r2SCAN+rVV10 predicts that Pd₅NiTi₂ in I4/mmm has a formation energy from the elements of -0.6 eV per atom.

PBEsol predicts that CrB-type NbB ((001) biaxial strain, ε = -1.6%) has a volume of 11 Å3/atom. In experiments on unstrained NbB (Cmcm), the volume is 11.39 Å³/atom (diffraction).